With r²SCAN, we obtain for monoclinic Zr2Ta2MoC5 [C2/m, monoclinic] an a-axis lattice constant of 5.553 Å, a b lattice parameter of 3.206 Å and a lattice parameter c of 13.18 Å.

Calculations on tetragonal MgY4Rh5 [P4/mmm, tetragonal] with r²SCAN yield an a-axis lattice constant of 3.363 Å and a lattice parameter c of 16.71 Å.

With GGA-PBEsol, we obtain for tetragonal FeCoPt4Ni2 [I4/mmm, tetragonal] an a-axis lattice constant of 3.779 Å, a lattice parameter c of 14.56 Å, a mass density of 16.17 g/cm³, a ⟨d_NN⟩ of 2.621 Å and a minimum interatomic distance of 2.621 Å.

With r²SCAN, we obtain for a S atom occupying a Br lattice site in rhombohedral Ba2AuO2Br [R-3m, rhombohedral] (1 of 4 replaced) an a-axis lattice constant of 4.349 Å, a lattice parameter c of 29.50 Å, an average distance from the dopant site to its 18 nearest neighbors of 3.833 Å and a change in cell volume per atom of -0.952 %.

Calculations on a Ge atom occupying a Ga lattice site (next to 2 As and 2 P) in monoclinic Ga3Al2P2As3 [C2, monoclinic] (16.7% Ge substitution) with r²SCAN yield an a-axis lattice constant of 12.59 Å, a b lattice parameter of 5.596 Å, a lattice parameter c of 8.876 Å, an average distance from the dopant site to its 4 nearest neighbors of 2.475 Å and a change in cell volume per atom of 1.074 %.

Calculations on Ta substituting for Nb (next to 3 Nb, 1 Ru and 12 V) in Nb3V8Ru [R3m] (16.7% Ta) with r²SCAN yield an a-axis lattice constant of 5.002 Å, a lattice parameter c of 24.32 Å, an average distance from the dopant site to its 16 nearest neighbors of 2.966 Å and a change in cell volume per atom of -0.147 %.

With HSE06, we obtain for hashemite (BaCrO4) an a-axis lattice constant of 9.076 Å, a b lattice parameter of 5.609 Å and a lattice parameter c of 7.356 Å. When it is measured, a = 9.103, b = 5.526, c = 7.337 Å (diffraction, on the paper's own axes).

Calculations on KNa2BiBr6 [R3] with r²SCAN yield an a-axis lattice constant of 7.566 Å and a lattice parameter c of 20.50 Å.

Calculations on an Ag atom occupying a Cu lattice site in tetragonal Pt2CuAl [P4/mmm, tetragonal] (1 of 8 replaced) with r²SCAN yield an a-axis lattice constant of 3.980 Å, a lattice parameter c of 3.519 Å, an average distance from the dopant site to its 12 nearest neighbors of 2.758 Å and a change in cell volume per atom of 1.340 %.

With r²SCAN, we obtain for S substituting for Te in PbCdSeTe [R3m] (1 in 7) an a-axis lattice constant of 4.439 Å, a lattice parameter c of 23.13 Å, an average distance from the dopant site to its 3 nearest neighbors of 2.557 Å and a change in cell volume per atom of -1.849 %.

With r²SCAN, we obtain for Ba substituting for Sr (site 1 of 2) in Sr8Sb5Te [I-4] (1 in 16) an a-axis lattice constant of 10.03 Å, a lattice parameter c of 10.05 Å, an average distance from the dopant site to its 9 nearest neighbors of 3.636 Å and a change in cell volume per atom of 1.098 %.

With r²SCAN, we obtain for Zn substituting for Cu (4-fold site) in Cu4O3 [I41/amd] (1 in 16) an a-axis lattice constant of 5.821 Å, a lattice parameter c of 9.858 Å, an average distance from the dopant site to its 4 nearest neighbors of 1.992 Å and a change in cell volume per atom of 0.733 %.